First-principles data

When sulfur on the arsenic site (SAs) in β-arsenic(III) telluride (#166) (1 in every 14 substituted) is calculated with PBEsol+D3 (remark: doubtful: it includes the strain energy of another functional's geometry), the substitution energy is 1.16 eV.

We ran PBEsol on a neutral gallium-on-scandium antisite (GaSc) (site 2 of 2) in Al2GaSc3N6 (#164) (48-atom cell, chemical potentials of the pure elements) and found that its defect formation energy is 3.82 eV.

When RuCr3Mn4 (#47) is calculated with AM05 (remark: doubtful), the magnetization M is 0.25 μ_B/atom.

We ran HSE06 on arsenic on the selenium site (AsSe) (site 2 of 3) in MoZrSe3Te (#156) (1 in every 12 substituted) (remark: doubtful: it includes the strain energy of another functional's geometry) and found that its substitution energy is 1.40 eV.

We ran HSE06 on the (001) In2NiCa surface (#63) (t_film = 3.8 Å) and found that its calculated E_gap is 0.00 eV.

When the (100) Ca2AsH surface (#129) (t_film = 10.9 Å) is calculated with HSE06, the calculated E_gap is 1.71 eV.

When the (100) Sn2Pt surface (#14) (t_film = 12.1 Å) is calculated with PET-OMAD-S (machine-learned potential), the surface formation energy is 0.86 J/m^2.

We ran r2SCAN on a neutral sulfur vacancy (VS) (site 5 of 5) in Cd3Mg2S5 (#160) (30-atom cell, chemical potentials of the pure elements) and found that its defect formation energy is 4.10 eV.

We ran PBEsol on Au8Pt4Ca (#12) and found that its density of electronic states g(E) within roughly 0.4 eV on either side of the Fermi level is 0.470 states/eV per atom.

In experiments on CaV2O6 (C2/m), a = 10.049, b = 3.671, c = 7.033 Å (powder XRD, on the paper's own axes). When calcium metavanadate (#12) is calculated with r2SCAN, the lattice parameter along the a axis is 10.12 Å, the b is 3.636 Å and the cell length c is 7.130 Å.

We ran HSE06 on a neutral palladium-on-silver antisite (PdAg) in Ga2AgPd2Sc (#164) (36-atom cell, chemical potentials of the pure elements) (remark: doubtful: it includes the strain energy of another functional's geometry) and found that its defect formation energy is -1.38 eV.

We ran HSE06 on the (110) CuPt4Nb5 surface (#123) (t_film = 5.9 Å) and found that its work function φ is 4.32 eV.

We ran r2SCAN on a neutral W vacancy (site 2 of 3) in W7Mo (R-3m) (32-atom cell, Mo-rich) (remark: doubtful) and found that its defect formation energy is 3.46 eV.

When the (0001) Ni2Se3 surface (#167) (t_film = 13.0 Å) is calculated with LDA, the work function φ is 5.32 eV.

When NbBe12 (#139) is calculated with optB88-vdW, the density of electronic states g(E) within roughly 0.4 eV on either side of the Fermi level is 0.199 states/eV per atom.

When carbon on the nitrogen site (CN) (site 1 of 2) in Al4N3P (#36) (1 in every 18 substituted) is calculated with LDA, the total spin moment per cell is 0.995 μ_B and the maximum spin magnetic moment on a single atom is 0.374 μ_B.

We ran HSE03 on Se3S5 (#1) and found that its electron effective mass m* is 0.63 m₀.

We ran rVV10 on the (11-20) Cu2UAs2 surface (#164) (t_film = 4.0 Å) and found that its density of electronic states g(E) within roughly 0.2 eV on either side of the Fermi level is 0.968 states/eV per atom, its spin polarization P close to the Fermi level is 81.68 % and its maximum spin magnetic moment on a single atom is 1.999 μ_B.

When a neutral S-on-Se antisite (site 2 of 2) in CdZn7S6Se2 (P3m1) (48-atom cell) is calculated with HSE06, the calculated largest energy gap near the Fermi level is 2.480 eV and the calculated energy gap between occupied and unoccupied states is 2.480 eV.

When a neutral gallium vacancy (VGa) (next to 2 As and 2 Sb) in Ga2In2AsSb3 (#38) (supercell size: 32 atoms) is calculated with r2SCAN, the calculated largest energy gap near the Fermi level is 0.234 eV and the calculated energy gap between occupied and unoccupied states is 0.000 eV.

We ran HISS on La2Ag4ZnGa3 (P-4m2) and found that its density of electronic states g(E) within roughly 0.4 eV on either side of the Fermi level is 0.507 states/eV per atom.

When CsFrTeCl6 (#216) is calculated with PBEsol, the compression modulus is 11 GPa.

We ran optB88-vdW on tin on the aluminum site (SnAl) (3-fold site) in AlBa2 (#189) (16.7% Sn substitution) and found that its density of electronic states g(E) within roughly 0.4 eV on either side of the Fermi level is 1.083 states/eV per atom.

We ran r2SCAN+rVV10 on the (110) surface of K2NiO2 (I4/mmm) (8.3 Å film) and found that its surface formation energy is 0.32 J/m^2.